Computed values

At the B3LYP level, Cs2ZnGe3Te8 [P212121] (remark: it relaxed far from the starting structure) shows a calculated band gap of 1.78 eV. In the lab, it shows a band gap of 1.07 eV (orthorhombic).

According to r²SCANh, GdVO4 [I41/amd] (remark: in its own antiferromagnetic order) has a net spin moment of 0.00 μB/atom.

According to LDA, antifluorite magnesium plumbide has a bulk modulus B of 42 GPa. As measured, it has a bulk modulus of 38.6 GPa (Voigt average from measured stiffnesses).

According to PBE0, Li2EuGeS4 [I-42m] has an a of 6.535 Å and a unit-cell parameter c of 7.774 Å. Measurements on it find a = 6.545, c = 7.696 Å.

At the LAK level, cesium lutetium selenide (CsLu7Se11) [Cmce] shows a calculated band gap of 2.19 eV.

At the r²SCAN+D3 level, cadmium(II) oxide [Fm-3m] shows an E_form of -1.29 eV/atom. Experiment gives it a formation enthalpy of -258.2 kJ/mol (fcc, 298 K).

At the r²SCAN0 level, antigorite m = 17 (Mg48Si34O85(OH)62) shows an a of 7.248 Å, a unit-cell edge length b of 9.187 Å, a unit-cell parameter c of 43.170 Å and a lattice parameter β of 91.34 deg.

According to r²SCAN+rVV10, gadolinium cuprate [I4/mmm] (remark: in its own antiferromagnetic order) has a net spin moment of 0.00 μB/atom.

According to LAK, BaIrO3 [Pm-3m] has a local spin moment on Ir of 0.42 μ_B.

At the r²SCAN+D4 level, cubic scandium trifluoride shows an a of 4.025 Å. Measurements on it find a = 4.014 Å (295 K, powder X-ray diffraction).

At the BLYP level, SmPO4 [P21/c] shows an E_form of -3.01 eV/atom. In experiments on it, the formation enthalpy is -1966 kJ/mol (monazite, powder, 298.15 K, high temperature drop solution calorimetry).

According to r²SCAN0, platinum boride (Pt2B) [P63/mmc] has a net spin moment of 0.09 μB/atom.

At the rVV10 level, chromium(II) orthosilicate [Fddd] (remark: in its own antiferromagnetic order) shows a net spin moment of 0.00 μB/atom.

According to PBE+D3, germanium has a G (polycrystalline average) of 47.8 GPa, a polycrystalline Young's modulus E of 115 GPa, a polycrystalline Poisson's ratio ν of 0.199, an elastic constant C11 of 110 GPa, an elastic constant C12 of 40.4 GPa and an elastic constant C13 of 40.4 GPa. Experiment gives Ge (Fd-3m) a shear modulus of 52 GPa (300 K, sqrt(C44(C11-C12)/2) from single-crystal constants), a Young's modulus of 132 GPa, a Poisson's ratio of 0.278 (close to -s12/s11, cube-axis value), a C11 of 128.53 GPa (single crystal, 293 K, high purity) and a C12 of 48.3 GPa (diamond, 300 K).

According to HSE06+D3, olivine-type cadmium orthogermanate has a calculated band gap of 2.90 eV. In the lab, Cd2GeO4 (Pnma) shows a band gap of 3.15 eV (powder, photoelectrolysis spectra).

At the BLYP level, sodium manganese trifluoride [Pnma] shows a G (polycrystalline average) of 24.7 GPa, a polycrystalline Young's modulus E of 65.0 GPa, a polycrystalline Poisson's ratio ν of 0.314, an elastic constant C11 of 103 GPa, an elastic constant C12 of 39.5 GPa and an elastic constant C13 of 45.4 GPa.